DFT results

r²SCAN+rVV10 gives Ba2 Cl3 I1 (Cm) a density of 4.076 g/cm³, a mean distance to the nearest neighbour of 3.159 Å, a lattice constant a of 21.06 Å, a lattice constant b of 4.816 Å, a lattice constant c of 8.174 Å and a β of the conventional cell of 93.24 °.
DFT (LDA) predicts that wurtzite BP (P6<sub>3</sub>mc) (-3% biaxial strain in the (0001) plane) has an energy relative to the unstrained cell of 33.96 meV/atom and a mean in-plane stress, positive in tension of -16.63 GPa.
SOGGA gives Au6 Cu1 (P4/mmm) a volume of 17.3 Å³ per atom.
DFT-PBEsol predicts that Hg1 S4 Se4 Zn7 (P3m1) has a bulk modulus of 68 GPa.
DFT-r2SCAN predicts that BaBi2S3O3 (Cm) has a mean electron effective mass of 0.26 electron masses.
PET-OMAD-S (machine-learned potential) gives Al1 Ni1 (C2/m) (remark: without LO-TO splitting) a highest zone-center phonon frequency of 388 cm⁻¹.
When Tl (P63/mmc) is measured, the C13 is 29.9 GPa (hexagonal, single crystal, 298 K), the C33 is 52.8 GPa (hexagonal, single crystal, 298 K, adiabatic), the C44 is 7.3 GPa (hcp, 300 K), the Poisson's ratio is 0.45 (polycrystal, 295 K), the longitudinal speed of sound is 1630 m/s (293 K) and the transverse speed of sound is 480 m/s. DFT-PBEsol predicts that Tl (P63/mmc) has an elastic constant C13 of 30.09 GPa, an elastic constant C33 of 61.92 GPa, an elastic constant C44 of 9.73 GPa, a Poisson's ratio (Hill average) of 0.418, a longitudinal speed of sound in a polycrystal of 1.940 km/s and a transverse speed of sound in a polycrystal of 0.730 km/s.
PET-OMat-S (machine-learned potential) predicts that Ca6 S6 Se2 Sn1 (Fm-3m) has a formation energy of -1.75 eV per atom.